DFT results

- Ga2PSb in F-43m: DFT (PBE) energy of formation -0.21 eV per atom
- ordered In0.5Ga0.5S in R3m: r²SCAN+D3(BJ) shear modulus (Hill average) 23.35 GPa, Young's modulus (Hill average) 58.25 GPa, elastic constant C11 100.7 GPa, elastic constant C12 29.53 GPa, elastic constant C13 11.95 GPa
- HgAg6Cl8 in Fm-3m: WC (remark: doubtful: it includes the strain energy of another functional's geometry) energy of formation -0.46 eV per atom
- TeMoO6 in P4/mmm, at 2.5 GPa: r2SCAN meta-GGA volume 13.3 Å³ per atom
- ordered Sn0.25Ge0.75Se0.75Te0.25 in Pm, -3% biaxial strain in the (001) plane: rev-vdW-DF2 (remark: doubtful) energy relative to the unstrained cell 10.42 meV/atom
- ZnSiN2 in R3m, on the lattice of ZnGeN2: DFT (PBE) lowest optical phonon at the zone centre (negative if imaginary) 169.5 cm⁻¹
- TaNb4N5 in Cm: PET-MAD-S 1.6 (machine-learned potential) energy of formation -1.37 eV per atom
- Ni3CoAl6 in P3m1, on the lattice of Ru3CoAl6: DFT (PBE) density of states within about 0.2 eV of the Fermi level 0.426 states/eV per atom
- SrPbHf2O6 in I-42m: SevenNet-0 (machine-learned potential) (remark: without LO-TO splitting) top optical phonon 788 cm⁻¹
- CsPbF3 in R3c: HSE06@PBE calculated band gap 4.42 eV
- TlI, nanosheet, +1.5% biaxial strain in its plane: DFT-LDA ionization potential 5.31 eV
- Fe4Co3Pd in P4/mmm: PET-OMat-S (machine-learned potential) (remark: without LO-TO splitting) top optical phonon 279 cm⁻¹
- TaV5C4Si2 in P-3m1: PET-OMat-S (machine-learned potential) elastic constant C44 165.2 GPa
- MnGa2S4, nanosheet, +2.25% biaxial strain in its plane: PBE+rVV10L density of states within about 0.2 eV of the Fermi level 0.270 states/eV per atom, spin polarisation near the Fermi level 19.37 %, largest spin moment on one atom 3.999 μB
- rocksalt TiN: AM05 volume 9.4 Å³ per atom [observed: volume 9.51 Å³/atom (diffraction)]
- Ti2P4Te in P-6m2, on the lattice of Ti2P4Se: DFT (PBE) mean distance to the nearest neighbour 2.364 Å, mean distance from the Te site to its 3 nearest neighbours 2.461 Å
- MgAgAs-type LuNiSb: DFT (PBEsol) calculated band gap 0.19 eV
- Si2GeO6 in C2, -3% biaxial strain in the (001) plane, other dimensions held: rigid-ion Morse (force field) energy relative to the unstrained cell 6.269 meV/atom, mean in-plane stress, positive in tension -2.620 GPa
- TaW3Mo2 in Amm2, +4.5% shear strain between [100] and [001]: EAM (force field) energy relative to the unstrained cell 13.19 meV/atom, shear stress 5.858 GPa
- Na4CrAuO5 in Cmcm: PBE+U largest spin moment on one atom 2.890 μB
- ordered GaP0.25As0.75 in R3m, -4.5% uniaxial strain along [0001]: PET-OMAD-S (machine-learned potential) energy relative to the unstrained cell 17.43 meV/atom, uniaxial stress, positive in tension -5.628 GPa
- NbBi in I4_1md, -1.6% biaxial strain in the (001) plane: DFT-LDA volume 22.1 Å³ per atom
- HfScN2 in P4/nmm: DFT (PBE) lowest optical phonon at the zone centre (negative if imaginary) 117.6 cm⁻¹
- WFe2Al in Fm-3m, on the lattice of NbFe2Al: DFT (PBE) bulk modulus 213 GPa